Calculated properties

[HSE06 hybrid DFT] La₂Cu₂O₅ (lanthanum copper oxide) [Pbam, no. 55]: computed band gap = 3.08 eV
[r2SCAN + spin-orbit coupling] NbFeSn [F-43m]: orbital moments (spins along a, Nb) = -0.013 μB, orbital moments (spins along a, Fe) = 0.044 μB
[r2SCAN meta-GGA] Ba₃Sn₂Ge₂ (barium tin germanide) [Immm, no. 71]: electrons per atom (filled shells, Ba 5p) = 6.0, band centre from the Fermi level (filled shells, Ba 5p) = -14.14 eV, electrons per atom (filled shells, Sn 5s) = 1.6, band centre from the Fermi level (filled shells, Sn 5s) = -7.26 eV, electrons per atom (filled shells, Sn 5p) = 3.4, band centre from the Fermi level (filled shells, Sn 5p) = -2.14 eV
[r2SCAN meta-GGA] SrNiRhAl₅ intermetallic [Imm2, no. 44]: bulk modulus = 80 GPa
[r2SCAN meta-GGA] CaLaNi₂ intermetallic [Amm2, no. 38]: colour CIELAB (L*) = 78, colour CIELAB (a*) = 0.00, colour CIELAB (b*) = 0.00, colour CIELAB (C*) = 0.00
[r2SCAN meta-GGA] Ra₂Am(BO₃)₂ [C2/m, no. 12]: electrons per atom (filled shells, O 2p) = 4.9, band centre from the Fermi level (filled shells, O 2p) = -6.15 eV
[r2SCAN meta-GGA] Y4CAsS2 [I4/mmm]: band centre from the Fermi level (filled shells, As 4p) = -2.85 eV, electrons per atom (filled shells, S 3p) = 4.7, band centre from the Fermi level (filled shells, S 3p) = -5.24 eV
[r2SCAN meta-GGA] YIr₃P₂ (yttrium iridium phosphide) [C2/m, no. 12]: colour CIELAB (L*) = 74, colour CIELAB (a*) = -2, colour CIELAB (b*) = 0.00, colour CIELAB (C*) = 2
[r2SCAN+U] YCrWO₆ (yttrium chromium tungsten oxide) [P3̄1c, no. 163]: net magnetic moment = 0.33 μB/atom
[r2SCAN meta-GGA] SrScSn intermetallic [P4/nmm, no. 129]: resistivity times mean free path along worst axis = 431 ×10⁻¹⁶ Ω m², spin polarisation of current = 100 %
[r2SCAN+U+rVV10] C3H3MnNaO6 [P213]: bulk over shear modulus = 1.49, longitudinal sound speed = 4.00 km/s, transverse sound speed = 2.38 km/s, mean sound speed = 2.64 km/s, Debye temperature = 331 K, minimum lattice thermal conductivity = 0.87 W/(m K)
[r2SCAN meta-GGA] Cr2FeIr6 [Fmmm]: mean Bader charge (Cr) = 1.02 e, mean Bader charge (Fe) = 0.64 e, mean Bader charge (Ir) = -0.45 e
[r2SCAN meta-GGA] TiV14Mo [Cmmm]: formation energy = -0.01 eV/atom
[r2SCAN meta-GGA] TiTa₃Ru₄ intermetallic [Pmmm, no. 47]: net magnetic moment = 0.15 μB/atom
[r2SCAN + spin-orbit coupling] Ba₂In₂O₅ (barium indium oxide) [C2/c, no. 15]: r2SCAN gap with the coupling = 1.32 eV; vs experiment: Ba2In2O5 (Ima2): optical gap 2.94 eV (at an unstated temperature, by diffuse reflectance spectroscopy, on a polycrystal)
[r2SCAN meta-GGA] Ra₂CeIrO₆ (radium cerium iridium oxide) [Fm3̄m, no. 225]: mean Bader basin volume (Ra) = 25.1 Å³, mean Bader basin volume (Ce) = 15.1 Å³, mean Bader basin volume (Ir) = 12.0 Å³, mean Bader basin volume (O) = 12.8 Å³